Simulation summary

PBEsol run on TaWTi2Si4 in Pmm2, +1% biaxial strain in the (100) plane finished: theoretical band gap = 0.00 eV
PBE run on Cs3Rb3O2Br2 in Fmmm (remark: doubtful: the gap is so narrow that the bands may be inverted) finished: hole mass (harmonic mean over directions) = 0.836 m_e
PBEsol run on SnSi5 in P3m1, -1.2% biaxial strain in the (0001) plane finished: lowest optical phonon at the zone centre (negative if imaginary) = 64.36 cm⁻¹
PBE run on β-cobalt finished: elastic constant C11 = 299.1 GPa, elastic constant C12 = 184.2 GPa, elastic constant C44 = 143.4 GPa, Poisson's ratio (Hill average) = 0.306, longitudinal speed of sound in a polycrystal = 6.289 km/s, transverse speed of sound in a polycrystal = 3.327 km/s; vs expt.: C11 225 GPa (298 K), C12 160 GPa (298 K), C44 92 GPa (298 K), Poisson's ratio 0.337 (β (fcc), 298 K); Co (P63/mmc): longitudinal speed of sound 5.88 km/s (293 K), transverse speed of sound 3.1 km/s (293 K)